Computed values

barium magnesium hafnium oxide (BaMg2Hf2O7) (space group I4/mmm), at 300 kelvin; DFT (r2SCAN); third- to second-order force ratio F3/F2 in percent at classical thermal displacements 13; percentage contribution of four-phonon processes to the scattering of heat-carrying phonons 14; coherence contribution to lattice thermal conductivity in percent 13
CsCuO2 (space group Cmcm); DFT (r2SCAN); electron Fröhlich parameter αe 7.45; ⟨ħω_LO⟩ 24 meV
CaAl2Si6O16 (space group P1); DFT (r2SCAN); highest longitudinal-optic (LO) polar mode frequency 1261 cm-1
intermetallic CaAuAl (space group Pnma); DFT (r2SCAN); superconducting transition temperature for μ* = 0.10 0.00 K; superconducting transition temperature for μ* = 0.16 0.00 K
barium cobalt germanide (BaCo2Ge2) (space group I4/mmm); DFT (r2SCAN); square root of the per-axis mean-square displacement (MSD) of Ba at 298 K 0.095 Å; square root of the per-axis mean-square displacement (MSD) of Co at 298 K 0.090 Å; square root of the per-axis mean-square displacement (MSD) of Ge at 298 K 0.091 Å
β-Si3N4 (space group P63/m), Si 2p3/2 core level; hybrid DFT (HSE06); binding energy EB (E_VBM = 0) 99.75 eV
NaYSiS4 (space group P2_1); DFT (r2SCAN); highest lattice vibrational frequency 600 cm-1; maximum ωLO(Γ) 599 cm-1; ⟨ωph⟩ 230 cm-1; Debye temperature from the first moment of the phonon density of states 441 K; largest phonon band gap 91 cm-1; energy of zero-point lattice vibrations 42.8 meV/atom
Li2CdZrF8 (space group I-4); DFT (r2SCAN); mean onsite force constant of the lithium atoms 70 N/m; mean onsite force constant of the cadmium atoms 161 N/m; mean onsite force constant of the zirconium atoms 438 N/m; mean onsite force constant of the fluorine atoms 118 N/m
AgGaSeS (space group I2_12_12_1), p-type carriers; r2SCAN with spin–orbit coupling (remark: The undoped crystal's own electrons and holes change the coefficient by 10 μV/K or more up to 10¹⁸ per cm³ at 900 K, and the second set's often at heavier doping and lower temperature too. Those values hang on the gap, and on giving electrons and holes the same relaxation time. r2SCAN usually makes a gap too narrow. HSE06 gives these bands a gap of 1.83 eV); S at carrier concentration 1e+18 cm⁻³ and T = 900 K 763 uV/K; S at carrier concentration 1e+19 cm⁻³ and T = 900 K 576 uV/K; S at carrier concentration 1e+20 cm⁻³ and T = 900 K 379 uV/K; S at carrier concentration 1e+21 cm⁻³ and T = 900 K 191 uV/K
zinc tin sulfide (Zn2SnS4) (space group I-42m); DFT (r2SCAN) (remark: signs depend on the cell's orientation); SHG coefficient d14 -22.9 pm/V
Cd2GeSiAs4 (space group I-4), at 600 kelvin; r2SCAN+rVV10; κL along a in a single 100 nm grain 1.8 W/m-K; κL ∥ b (within one 100 nm grain) 1.8 W/m-K; c-axis κph within one 100 nm crystallite 1.4 W/m-K
potassium palladium oxide (K2PdO2) (space group Immm); DFT (r2SCAN); strongest IR peak position 462 cm-1; integrated intensity of the strongest infrared absorption band 1255 km/mol; sum of IR intensities 1964 km/mol; highest longitudinal-optic (LO) polar mode frequency 604 cm-1
rutile VO2; PBEsol+U (remark: has imaginary modes); high-frequency dielectric constant 11.3; index of refraction 3.36; optical anisotropy Δn 0.243; below-gap reflectance 0.293; αe 5.43 Å³ per formula unit; highest longitudinal-optic (LO) polar mode frequency 769 cm-1 [observed: electronic permittivity = 9 (rutile, along c, 353 K, metallic phase, free-carrier contribution excluded, infrared lattice modes); VO2 (P42/mnm): refractive index = 1.57 (film, at 1000 nm, 341 K, metallic state, at transition)]
titanium rhodium arsenide (TiRhAs) (space group Pnma), p-type carriers; r2SCAN with spin–orbit coupling (remark: The undoped crystal's own electrons and holes change the coefficient by 10 μV/K or more up to 10²¹ per cm³ at 300 K, up to 10²¹ at 600 K and up to 10²¹ at 900 K, and the second set's often at heavier doping and lower temperature too. Those values hang on the overlap, and on giving electrons and holes the same relaxation time. r2SCAN can close a real gap. HSE06 gives these bands no gap); S at carrier concentration 1e+18 cm⁻³ and T = 600 K 16 uV/K; S at carrier concentration 1e+19 cm⁻³ and T = 600 K 17 uV/K; S at carrier concentration 1e+20 cm⁻³ and T = 600 K 25 uV/K; S at carrier concentration 1e+21 cm⁻³ and T = 600 K 66 uV/K
KCrS2 (space group R-3m); DFT (r2SCAN); atomic volume 20.4 Å³ per atom [observed: volume = 19.99 Å³/atom (diffraction)]
GaAlSeS (space group P3m1); DFT (r2SCAN); powder d_eff 8.65 pm/V; maximum second-order NLO coefficient d for co-polarized fundamental and SH waves 12.7 pm/V; Miller δ 0.074 pm/V